At the DFT-r2SCAN level, NaLa2FeO6 (sodium lanthanum iron oxide) (space group R-3, No. 148) shows a unit-cell edge length a of 5.676 angstrom, a c-axis length of 13.17 angstrom, a crystallographic density D_x of 6.134 g/cc and a ⟨d_NN⟩ of 1.995 angstrom.
Experimentally, TiAl (phase not stated) has a band gap of 0 eV (metallic, no gap). At the AM05 level, L10 titanium aluminide shows a calculated E_gap of 0.00 eV.
According to AM05, SnGeP2 (space group I-42d) has a density of states within about 0.2 eV of the Fermi energy of 0.247 states/eV per atom.
At the DFT-PBE level, Al3GaN4 (aluminum gallium nitride) (space group Pm-3m, No. 221) (+0.75% isotropic strain within the (001) plane) shows a volume per atom of 8.9 Å³ per atom.
According to revPBE, yttrium nickelate (space group R-3c, No. 167) (in the LaNiO3 lattice) has a net magnetization of 0.18 μ_B/atom.
At the DFT-PBE level, Al2PSb (space group R3m, No. 160) (-1.6% isotropic strain within the (0001) plane) shows a calculated E_gap of 0.34 eV.
At the DFT-PBEsol level, the Ru-Ni-Pb compound RuNi2Pb (space group Fm-3m, No. 225) shows a density of states within about 0.2 eV of the Fermi energy of 1.382 states/eV per atom and an avg. Fermi velocity v_F of 1.601 10⁵ m/s.
At the MACE-MPA-0 (machine-learned potential) level, AgAlSSe (space group R3m) (remark: without LO-TO splitting) shows a highest-frequency Γ mode without LO–TO splitting of 496 cm-1.
Measurements on ZnSe (F-43m) find a formation enthalpy of -163 kJ/mol (298 K). At the r2SCAN+D3(BJ) level, zinc selenide shows an E_f of -0.83 eV per atom.
In experiments on unstrained Ta2O5 (Amm2), the band gap is 4.0 eV (powder, diffuse reflectance). According to RPBE, Ta2O5 (space group Pmm2) (+2% biaxial strain in the (001) plane) has a calculated E_g^dir of 2.458 eV.
Experimentally, unstrained CdTe (F-43m) has a density of 5.86 g/cm³ (300 K). According to DFT-r2SCAN, cadmium telluride (under uniaxial strain of -1.2% in the [110] direction) has a crystallographic density D_x of 5.675 g/cc, a ⟨d_NN⟩ of 2.834 angstrom, a shortest Cd nearest-neighbour distance of 2.834 angstrom, a maximum distance from Cd to its first-shell neighbors of 2.838 angstrom and an average transverse strain of 0.401 %.
At the PBE+D3 level, Sn2GeSi (space group P-4m2, No. 115) shows a volume per atom of 28.8 Å³ per atom.
As measured, BaF2 (Fm-3m) has a highest zone-centre phonon of 240.9 cm⁻¹ (fluorite, single crystal, 300 K, Raman spectroscopy). According to r2SCAN+rVV10, cubic barium fluoride (space group Fm-3m, No. 225) (remark: without LO-TO splitting) has a highest-frequency Γ mode without LO–TO splitting of 258 cm-1.
At the DFT (LDA) level, VMoP2Cl2 (space group P-6m2, No. 187) shows a density of states within about 0.2 eV of the Fermi energy of 0.814 states/eV per atom.
According to LDA+SOC, an isolated sheet of LiBiBr4 (lithium bismuth bromide) (biaxial strain ε_∥ = +0.5%) has a calculated E_gap of 2.00 eV.
According to DFT-PBEsol, trigonal magnesium bismuthide has a volume per atom of 28.2 Å³ per atom.